Task: estimate the r2SCAN+rVV10 result for Cu₂CdSnTe₄ (space group I4̄2m, tetragonal).
Answer: volume 29.7 Å³/atom

Task: estimate the r2SCAN+rVV10 result for LaPdSb₂ (space group P4/nmm, tetragonal).
Answer: volume 25.6 Å³/atom

Task: estimate the r²SCAN result for NpNi2Si2 (space group I4/mmm).
Answer: volume 15.1 Å³/atom

Task: estimate the r²SCAN result for CeZnGeO (space group P4/nmm).
Answer: volume 17.4 Å³/atom

Q: What does r²SCAN give for PdAg₈Ge₇Si₈P₂₄ (space group Cm, monoclinic)?
A: The volume is 20.0 Å³/atom.

As measured, NbBO4 (I41/amd) has a volume of 8.81 Å³/atom (diffraction).
Q: What does HSE give for zircon-type NbBO₄?
A: The volume is 8.8 Å³/atom.

Q: What does r2SCAN+rVV10 give for Gd₃CuO₆ (space group P1̄, triclinic)?
A: The volume is 13.2 Å³/atom.

Task: estimate the r2SCAN+rVV10 result for Zn₂SiTe₄ (space group I4̄, tetragonal).
Answer: volume 29.1 Å³/atom

Measurements on CaWO4 (I41/a) find a volume of 13.02 Å³/atom (298 K, diffraction).
Task: estimate the r²SCAN result for scheelite-type CaWO₄.
Answer: volume 13.0 Å³/atom

Q: What does r²SCAN give for Ag₁₆Zn₈Si₇O₂₈(AsO₄) (space group P1, triclinic)?
A: The volume is 13.2 Å³/atom.

As measured, Bi3O4Cl (C2/c) has a volume of 18.66 Å³/atom (293 K, diffraction).
Q: What does r²SCAN give for Bi3O4Cl (space group C2/c)?
A: The volume is 19.1 Å³/atom.

Task: estimate the r²SCAN result for Li2Mg6Al (space group C2/m).
Answer: volume 20.4 Å³/atom

Task: estimate the r²SCAN result for NaCa₄B₃N₆ (space group Im3̄m, cubic).
Answer: volume 13.4 Å³/atom

Q: What does r2SCAN+rVV10 give for Cs2PdBi2 (space group Cmcm)?
A: The volume is 39.9 Å³/atom.

Q: What does r2SCAN+rVV10 give for Ho₅BiTe₅ (space group C2/m, monoclinic)?
A: The volume is 30.8 Å³/atom.

Q: What does HSE give for BaPbBr2F2 (space group P4mm)?
A: The volume is 24.1 Å³/atom.

Task: estimate the r²SCAN result for Sr₂Cd₃ (space group Cmcm, orthorhombic).
Answer: volume 32.1 Å³/atom

Task: estimate the r²SCAN result for La₅Ni₆In₁₁ (space group Cmmm, orthorhombic).
Answer: volume 22.0 Å³/atom

Task: estimate the r2SCAN+rVV10 result for AuBi₂ (space group I4/mmm, tetragonal).
Answer: volume 25.9 Å³/atom

Task: estimate the r²SCAN result for CeFe₂Si₂ (space group I4/mmm, tetragonal).
Answer: volume 16.4 Å³/atom

Task: estimate the r²SCAN result for PdSi₇O₁₆ (space group C2, monoclinic).
Answer: volume 15.1 Å³/atom

Experimentally, CuHgSI (Pna21) has a volume of 26.11 Å³/atom (diffraction).
Q: What does r²SCAN give for CuHgSI (space group Pna2₁, orthorhombic)?
A: The volume is 26.5 Å³/atom.

Measurements on ScBO3 (R-3c) find a volume of 9.93 Å³/atom (diffraction).
Task: estimate the r2SCAN+rVV10 result for calcite-type ScBO₃.
Answer: volume 9.9 Å³/atom

Q: What does r²SCAN give for NiPd₃Si₄ (space group P2₁/m, monoclinic)?
A: The volume is 14.1 Å³/atom.

Task: estimate the HSE06+D3 result for AlS (space group P6₃/mmc, hexagonal).
Answer: volume 20.9 Å³/atom

Q: What does r²SCAN give for ZrTa₂C₂ (space group Immm, orthorhombic)?
A: The volume is 13.9 Å³/atom.

Q: What does HSEsol give for Ga₇Al₈PbSb₁₆ (space group P1, triclinic)?
A: The volume is 29.1 Å³/atom.

Q: What does r²SCAN give for BaRhSn₄ (space group Cmcm, orthorhombic)?
A: The volume is 26.0 Å³/atom.

Q: What does r²SCAN give for LaPrS₃ (space group Pnma, orthorhombic)?
A: The volume is 24.9 Å³/atom.

Q: What does rev-vdW-DF2 give for AlSb7(PO4)8 (space group Cm)?
A: The volume is 13.8 Å³/atom.

Q: What does r²SCAN give for Sr₅Ga₂As₆ (space group Pbam, orthorhombic)?
A: The volume is 27.3 Å³/atom.

Task: estimate the r2SCAN+rVV10 result for BiScSe₃ (space group Pnma, orthorhombic).
Answer: volume 26.6 Å³/atom